First-principles data

Nb4Ru4CN3 in No. 2 was studied in r²SCAN+rVV10, where its ΔH_f equals -0.66 eV atom⁻¹.
Within r²SCAN-L, HfZrLiCuSn4 in Pmm2 (remark: doubtful: it includes the strain energy of another functional's geometry) is found to have a ΔH_f of -0.27 eV atom⁻¹.
TmMg3 in No. 221 was studied in r²SCAN, where its ΔH_f equals 0.05 eV atom⁻¹.
Within DFT-LDA, Zr6CBi in No. 148 is found to have a ΔH_f of -0.36 eV atom⁻¹.
Within HSE, MoCo3Si5 in No. 156 (remark: doubtful: it includes the strain energy of another functional's geometry) is found to have a ΔH_f of -0.25 eV atom⁻¹.
Within SevenNet-l3i5 (machine-learned potential), Zr3Ir2Cu in No. 65 (remark: doubtful: it relaxed to a cell whose proportions differ from the given one's by over 8%) is found to have a ΔH_f of -0.58 eV atom⁻¹.
Within RPA@r²SCAN, silicon disulfide (SiS2) in No. 140 is found to have a ΔH_f of -0.86 eV atom⁻¹. In the lab, SiS2 (Ibam) shows a formation enthalpy of -250 kJ/mol (298 K, thermochemical tables).
Within AM05, Rh2CoGe in No. 139 (remark: doubtful: it includes the strain energy of another functional's geometry) is found to have a ΔH_f of -0.28 eV atom⁻¹.
Sr2PdH4 in I4/mmm was studied in r²SCAN, where its ΔH_f equals -0.63 eV atom⁻¹.
MoIr2Co in No. 38 was studied in HSE (remark: doubtful), where its ΔH_f equals -0.28 eV atom⁻¹.
InMnGaBr6 in No. 149 was studied in GGA-PBEsol, where its ΔH_f equals -0.84 eV atom⁻¹.
CaCoNiGe2 in P42/mmc was studied in r²SCAN, where its ΔH_f equals -0.51 eV atom⁻¹.
Rb2TeO2F4 in No. 87 was studied in HSE, where its ΔH_f equals -2.14 eV atom⁻¹.
Within HSE, Na4HgP2 in No. 166 (remark: doubtful: it includes the strain energy of another functional's geometry) is found to have a ΔH_f of -0.40 eV atom⁻¹.
LaCoH6 in No. 166 was studied in BLYP, where its ΔH_f equals -0.37 eV atom⁻¹.
Co3FePdNi3 in No. 99 was studied in r²SCAN (remark: doubtful: the cell isn't fully relaxed), where its ΔH_f equals 0.00 eV atom⁻¹.
TiMo3S2Se6 in No. 156 was studied in rev-vdW-DF2, where its ΔH_f equals -0.83 eV atom⁻¹.
Within vdW-DF2, Nb6Au7 in No. 166 (remark: doubtful: it includes the strain energy of another functional's geometry) is found to have a ΔH_f of 0.31 eV atom⁻¹.
ordered Sn0.5Ge0.5S0.5Se1.5 in No. 11 was studied in DFT-LDA (remark: doubtful: it includes the strain energy of another functional's geometry), where its ΔH_f equals -0.27 eV atom⁻¹.
Within r²SCAN, Nb2As2P in No. 8 is found to have a ΔH_f of -0.62 eV atom⁻¹.
PbSnZnSe3 in P21/m was studied in HSE, where its ΔH_f equals -0.55 eV atom⁻¹.
Within GGA-PBEsol, AuBi2S3F in P21/m is found to have a ΔH_f of -0.58 eV atom⁻¹.
Within optB88-vdW, PbSn4CdSe6 in P2/m is found to have a ΔH_f of -0.55 eV atom⁻¹.
Within WC, Zr5Ta in P-62m (remark: doubtful: it includes the strain energy of another functional's geometry) is found to have a ΔH_f of 0.10 eV atom⁻¹.
VPtSe3Te in No. 6 was studied in r²SCAN+D3(BJ), where its ΔH_f equals -0.57 eV atom⁻¹.
Within DFT-LDA, YLuZr6Cu4 in No. 107 (remark: doubtful: it includes the strain energy of another functional's geometry) is found to have a ΔH_f of -0.09 eV atom⁻¹.
Within r²SCAN, K2NaSbO4 in No. 82 is found to have a ΔH_f of -1.74 eV atom⁻¹.
YTaN2O in No. 99 was studied in SevenNet-l3i5+D3(BJ) (machine-learned potential), where its ΔH_f equals -1.89 eV atom⁻¹.
Within MACE-MPA-0 (machine-learned potential), Cu3InSe6 in No. 65 is found to have a ΔH_f of -0.09 eV atom⁻¹.
LiZn2GaS4 in No. 121 was studied in r²SCAN+D3(BJ) (remark: doubtful: it includes the strain energy of another functional's geometry), where its ΔH_f equals -1.14 eV atom⁻¹.
germyl chloride (GeH3Cl) in No. 36 was studied in DFT-LDA (remark: doubtful: it includes the strain energy of another functional's geometry), where its ΔH_f equals -0.25 eV atom⁻¹.
ordered Sn0.5Ge0.5Se0.125S0.125Te0.75 in No. 2 was studied in MS1 (remark: doubtful: it includes the strain energy of another functional's geometry), where its ΔH_f equals -0.14 eV atom⁻¹.